Computed values

| Formula | Symmetry | Case | Theory | Remark | EA [eV] | lab value |
|---|---|---|---|---|---|---|
| KYS2 (11-20) | R-3m | 4.0 Å thick layer | AM05 | - | 1.92 | - |
| α-ZrNI | Pmmn | sheet, 2 layers | PBE+D3(BJ) | - | 4.50 | - |
| SiGe2N4 (010) | P21/m | 7.6 Å thick layer | HSE06@PBE | - | 4.48 | - |
| Ga3P2As (100) | I-4m2 | 3.9 Å thick layer | LDA | - | 3.85 | - |
| GaAlS3 | Cm | (010) surface, 5.4 Å film | PBE+D3(BJ) | - | 4.02 | - |
| LaLuY2O6 (010) | Cm | 5.5 Å thick layer | PBEsol | - | 1.51 | - |
| rock-salt rubidium chloride (001) | - | 13.4 Å thick layer | r2SCAN | - | 0.83 | RbCl (Fm-3m): electron affinity 0.5 eV (film, photoelectric yield with synchrotron radiation) |
| WMoTe2S2 | - | sheet | HSE06 | - | 3.54 | - |
| GaAl3PAs3 (010) | Cm | 4.0 Å thick layer | HSE06@PBE | - | 3.44 | - |
| arsenic selenide | - | neutral missing Se atom (site 2 of 3) in a sheet, cell size N_atoms = 30 | PBE0@PBE | doubtful | 4.25 | - |
| 4H-germanium (0001) | - | d_slab = 13.4 Å, hydrogen termination | PBE | - | 4.23 | - |
| CaGa2P2 | P63/mmc | (11-20) surface, 7.7 Å film | PBEsol | - | 3.64 | - |
| cadmium tetraphosphide (010) | P21/c | 5.1 Å thick layer | revPBE+D3(BJ) | doubtful: the cells may differ in a second way, such as a distortion that only some of them made, so their differences needn't come from the stated change | 4.81 | - |
| yttrium niobate (001) | P2/c | 8.0 Å thick layer | PBE | - | 3.65 | - |
| 2H-silicon carbide (11-20) | P63mc | d_slab = 10.8 Å, hydrogen termination | HSE06@PBE | - | 1.89 | - |
| Ta2O5 | Cmmm | (010) surface, 19.5 Å film | PW91 | - | 4.71 | Ta2O5 (phase not stated): electron affinity 3.3 eV |
| SnSSe | P63mc | two-dimensional (2D) nanosheet, N = 2 layers | r2SCAN+rVV10 | doubtful | 5.58 | - |
| rock-salt ZnO | Fm-3m | (001) surface, 4.3 Å film | PBEsol | - | 4.42 | ZnO (P63mc): electron affinity 4.3 eV |
| chalcopyrite zinc germanium arsenide (110) | I-42d | 4.1 Å thick layer | optB86b-vdW | - | 4.51 | ZnGeAs2 (chalcopyrite, I-42d): electron affinity 4.2 eV |
| HfZrTiSe6 | R3 | sheet, 1 layer | PBE+D3(BJ) | - | 5.23 | - |
| CdAs (010) | Pbca | 7.8 Å thick layer | r2SCAN | - | 3.80 | - |
| Ge5Si (11-20) | P3m1 | d_slab = 8.1 Å, hydrogen termination | RPBE | - | 3.36 | - |
| ordered Sc0.5Al0.5N (010) | Pmmn | 6.5 Å thick layer | HSE06 | - | 2.14 | - |
| aluminum nitride (110) | F-43m | 9.3 Å thick layer | RPBE | - | 3.04 | AlN (phase not stated): electron affinity 1.9 eV (clean surface, approximate) |
| tetragonal BiOI | P4/nmm | sheet, 3 layers | revPBE+D3(BJ) | - | 4.92 | - |
| ordered GaAs0.5Sb0.5 | - | (11-20)-oriented film, ≈8-Å-thick layer, film plane {110} in the underlying cubic frame, outermost As exchanged for N | HSEsol | - | 4.29 | - |
| BaGe3 (10-11) | P63/mmc | 3.8 Å thick layer | PBE | - | 3.12 | - |
| zinc sulphide (001) | P42/mnm | 11.4 Å thick layer | PBE | - | 3.61 | ZnS (phase not stated): electron affinity 3.9 eV (300 K) |
| monoclinic indium germanate (110) | - | 15.7 Å thick layer | PBEsol | - | 5.81 | - |
| beta-GaAlO3 (100) | - | 17.3 Å thick layer | RPBE | - | 3.16 | - |
| CIPSe | P-31c | two-dimensional (2D) nanosheet, N = 2 layers | PBE+D3 | - | 4.84 | - |
| ordered Hf0.5Ti0.5O2 (110) | I41md | 4.7 Å thick layer | PBE | - | 3.97 | - |